Computed values

DFT-LDA run on CeTe3, sheet, +1% biaxial strain in its plane finished: largest local spin magnetic moment μ_spin = 0.638 μ_B, total energy per atom referenced to zero strain = 2.812 meV/atom, mean in-plane 2D stress (positive = tensile) = 2.017 N/m
DFT (PBE) run on ordered MnS₀.₅Te₀.₅ in P2₁/m finished: largest local spin magnetic moment μ_spin = 4.063 μ_B
DFT-LDA run on LaCo₅ in Cccm, -2.4% [010] uniaxial strain finished: largest local spin magnetic moment μ_spin = 1.224 μ_B, total energy per atom referenced to zero strain = 2.419 meV/atom, uniaxial tensile stress (negative in compression) = -2.556 GPa [experimental value: unstrained LaCo5 (P6/mmm): ordered moment 1.6 μB (for Co, 293 K, time-of-flight neutron powder diffraction)]
DFT (PBE) run on ferberite (iron tungstate) in P2/c, +2% [001] uniaxial strain finished: largest local spin magnetic moment μ_spin = 3.502 μ_B [experimental value: FeWO4 (P2/c): ordered moment 4.75 μB (for Fe, at 30 K, by neutron diffraction, on a powder)]
PBE+U run on TlCoVO4 in Cm finished: largest local spin magnetic moment μ_spin = 2.710 μ_B
PBE0 run on silver chromium disulfide in R3m finished: largest local spin magnetic moment μ_spin = 3.104 μ_B [experimental value: ordered moment 2.66 μB (for Cr, at 1.5 K, by neutron diffraction, on a powder)]
HSE03 run on CrN in I4/mmm finished: largest local spin magnetic moment μ_spin = 2.692 μ_B [experimental value: CrN (NaCl type): ordered moment 2.4 μB (for Cr, low temperature, neutron diffraction)]
DFT (PBE) run on TiVO₃ in R3̄ finished: largest local spin magnetic moment μ_spin = 1.568 μ_B
DFT (PBE) run on FeCoSi in P3̄m1, +1.2% equibiaxial strain in (0001) finished: largest local spin magnetic moment μ_spin = 2.714 μ_B, average in-plane stress (tensile positive) = 5.235 GPa
r2SCAN meta-GGA run on Ba₄AlFeNb₂O₁₂ in Amm2, under uniaxial strain of +4.5% in the [010] direction, other dimensions fixed finished: largest local spin magnetic moment μ_spin = 4.073 μ_B
PBE+U run on Cs₂Co₂O₃ in Pnma finished: largest local spin magnetic moment μ_spin = 2.500 μ_B
HSE06 hybrid DFT run on LaCrO3 in Pnma, spins ferromagnetic finished: largest local spin magnetic moment μ_spin = 2.450 μ_B [experimental value: LaCrO3 (perovskite, Pnma): ordered moment 2.8 μB (for Cr)]
DFT (PBEsol) run on SrTi₂B₂O₇ in R32, +1.5% [112̄0] uniaxial strain finished: largest local spin magnetic moment μ_spin = 0.872 μ_B, total energy per atom referenced to zero strain = 0.739 meV/atom, uniaxial tensile stress (negative in compression) = 1.033 GPa
PW91 run on CsVMo₂O₈ in P3̄m1, P = 4 GPa finished: largest local spin magnetic moment μ_spin = 1.536 μ_B
DFT (PBE) run on La3Co4Pt2Ge6 in P4mm finished: largest local spin magnetic moment μ_spin = 0.550 μ_B
DFT (PBE) run on ordered MnCl₁.₅Br₁.₅, 2D sheet finished: largest local spin magnetic moment μ_spin = 3.616 μ_B
r2SCAN meta-GGA run on FeB₂N₃ in R32, -2.4% equibiaxial strain in (0001) finished: largest local spin magnetic moment μ_spin = 0.673 μ_B
r2SCAN meta-GGA run on Pb₂MnSn₂O₈ in P2₁/m finished: largest local spin magnetic moment μ_spin = 4.370 μ_B
r2SCAN meta-GGA run on NiBiAsO5 in P-1 finished: largest local spin magnetic moment μ_spin = 1.700 μ_B
r2SCAN meta-GGA run on Rb₂MnNiF₆ in R3m finished: largest local spin magnetic moment μ_spin = 4.590 μ_B
DFT (PBE) run on Li₃Ni₄NbO₈ in C2/m, antiferromagnetic order between adjacent (110) planes finished: largest local spin magnetic moment μ_spin = 1.520 μ_B, energy with respect to the ferromagnetically initialized state = -134.3 meV per Ni atom
DFT (PBEsol) run on LiVF3 in R-3, -0.5% biaxial strain in the (0001) plane finished: largest local spin magnetic moment μ_spin = 2.262 μ_B, total energy per atom referenced to zero strain = 0.305 meV/atom, average in-plane stress (tensile positive) = -0.409 GPa
DFT (PBEsol) run on Sr₂LaRuO₆ in R3̄ finished: largest local spin magnetic moment μ_spin = 1.780 μ_B
DFT (PBE) run on LaFe₂SbO₆ in R32, constrained to the LaSc₂SbO₆ lattice finished: largest local spin magnetic moment μ_spin = 3.693 μ_B